Task: estimate the GGA-PBEsol result for ZnO (F-43m) (+1.2% uniaxial strain along [001]).
Answer: V/N 12 Å³ per atom
When unstrained ZnO (P63mc) is measured, the volume is 11.90 Å³/atom (293 K, diffraction).

Task: estimate the optB88-vdW result for Li4CaAs2 (R-3m).
Answer: enthalpy of formation -1.0 eV atom⁻¹

Q: What does HSE06 give for NbVW2 (P4/mmm)?
A: The theoretical E_gap is 0.0 eV.

Q: What does LAK give for BaF2 (P-62m) (remark: doubtful: it includes the strain energy of another functional's geometry)?
A: The enthalpy of formation is -4.3 eV atom⁻¹.
In experiments on BaF2 (α), the formation enthalpy is -1208.8 kJ/mol (single crystal, 298.15 K, solution calorimetry).

Task: estimate the GGA-PBEsol result for BaPdF6 (Fm-3m).
Answer: V/N 22 Å³ per atom

Task: estimate the r²SCAN result for NaHf2N3 (P-3m1).
Answer: V/N 12 Å³ per atom

Task: estimate the r²SCAN result for ScRh2PtB (P4/mmm).
Answer: ρ_calc 10.80 g/cm^3, mean distance to the closest neighbouring atom 2.234 Å, length of lattice vector a 4.127 Å, lattice parameter c 4.124 Å and mean distance between the platinum site and the 2 closest atoms 2.062 Å

Q: What does HSE06 give for D022 NbAl3 (-0.8% biaxial strain in the (110) plane)?
A: The theoretical E_gap is 0.0 eV.
Experimentally, unstrained NbAl3 (phase not stated) has a band gap of 0 eV (metallic, no gap).